| crystal | space group | case | theory | remark | ionization potential [eV] | expt. |
|---|---|---|---|---|---|---|
| neodymium orthoferrite | R-3c, rhombohedral | (10-14) face | r2SCAN+U | 4f levels left out | 5.9 | - |
| In2GeTe | I-42d, tetragonal | (110) face | r2SCAN+rVV10 | - | 4.8 | - |
| BiAl3Te3 | C2221 | (110) surface | r2SCAN+rVV10 | - | 5.4 | - |
| tetradymite (Bi2Te2S) | R-3m | (0001) surface | r2SCAN+D4 | - | 5.5 | - |
| α-lithium aluminum hydride | - | (11-2) face | r²SCAN | - | 6.6 | - |
| wurtzite manganese(II) oxide | - | (10-10) face | r2SCAN+U | - | 4.1 | - |
| SnS6 | P-1, triclinic | (001) face | r2SCAN+rVV10 | - | 6.3 | - |
| orthorhombic tantalum(V) nitride | - | (110) face | r²SCAN | - | 5.7 | Ta3N5 (orthorhombic, Cmcm): ionisation energy 6.2 eV (nanostructure, UPS) |
| Tl2RaGeTe4 | P-421c, tetragonal | (110) face | r²SCAN | - | 4.5 | - |
| claudetite (As2O3) | P21/c | (010) surface | r2SCAN+rVV10 | - | 6.2 | - |
| ZnMn2S3 | Cmc21 | (110) surface | r²SCAN | - | 6.1 | - |
| SC16 gallium arsenide | Pa-3, cubic | (100) face | r²SCAN | - | 5.0 | GaAs (F-43m): ionisation energy 5.4 eV (single crystal, (100) face, 298 K, photoemission yield spectroscopy) |
| calcium carbide-III | C2/m, monoclinic | (111) face | r²SCAN | - | 5.4 | - |
| BaAgAs | P63/mmc, hexagonal | (10-12) face | r²SCAN | - | 3.2 | - |
| GeTc2O6 | Pbcn, orthorhombic | (310) face | r²SCAN | - | 6.3 | - |
| chromium carbodiimide | R-3c, rhombohedral | (01-12) face | r²SCAN | - | 5.9 | - |
| CoBrF | Pmn21, orthorhombic | (010) face | r2SCAN+rVV10 | - | 6.4 | - |
| CuFe3O6 | Ia-3, cubic | (100) face | r2SCAN+U | - | 6.6 | - |
| Sr9La6Al6Re4O35 | Immm | (101) surface | r²SCAN | - | 3.0 | - |
| cesium iodate | P21/m, monoclinic | (001) face | r²SCAN | - | 6.2 | - |
| Ba2Mn2O5 | Ama2, orthorhombic | (120) face | r²SCAN | - | 3.4 | - |
| RbB4CN3 | P-6m2 | (0001) surface | r2SCAN+rVV10 | - | 1.1 | - |
| hafnon (hafnium silicate) | - | (100) face | r²SCAN | - | 7.8 | - |
| Sb2Se2S | Pnma, orthorhombic | (100) face | r2SCAN+rVV10 | - | 5.5 | - |
| V2SiO4 | Fddd | (111) surface | r²SCAN | - | 3.3 | - |
| Rh2S3 | Pbcn | (100) surface | r²SCAN | - | 5.2 | - |
| PdTe6O13 | R-3, rhombohedral | (3-1-21) face | r2SCAN+rVV10 | - | 5.5 | - |
| phosphorus pentabromide | P4/nmm, tetragonal | (001) face | r2SCAN+rVV10 | - | 7.1 | - |
| chalcopyrite CuGaS2 | I-42d | (110) surface | r²SCAN | - | 5.5 | - |
| CdIn2GeAs4 | I-42m | (102) surface | r2SCAN+rVV10 | - | 5.1 | - |
| dicalcium silicate | P-42m, tetragonal | (101) face | r²SCAN | - | 5.7 | - |
| silver metasilicate | Aem2, orthorhombic | (010) face | r²SCAN | - | 6.0 | - |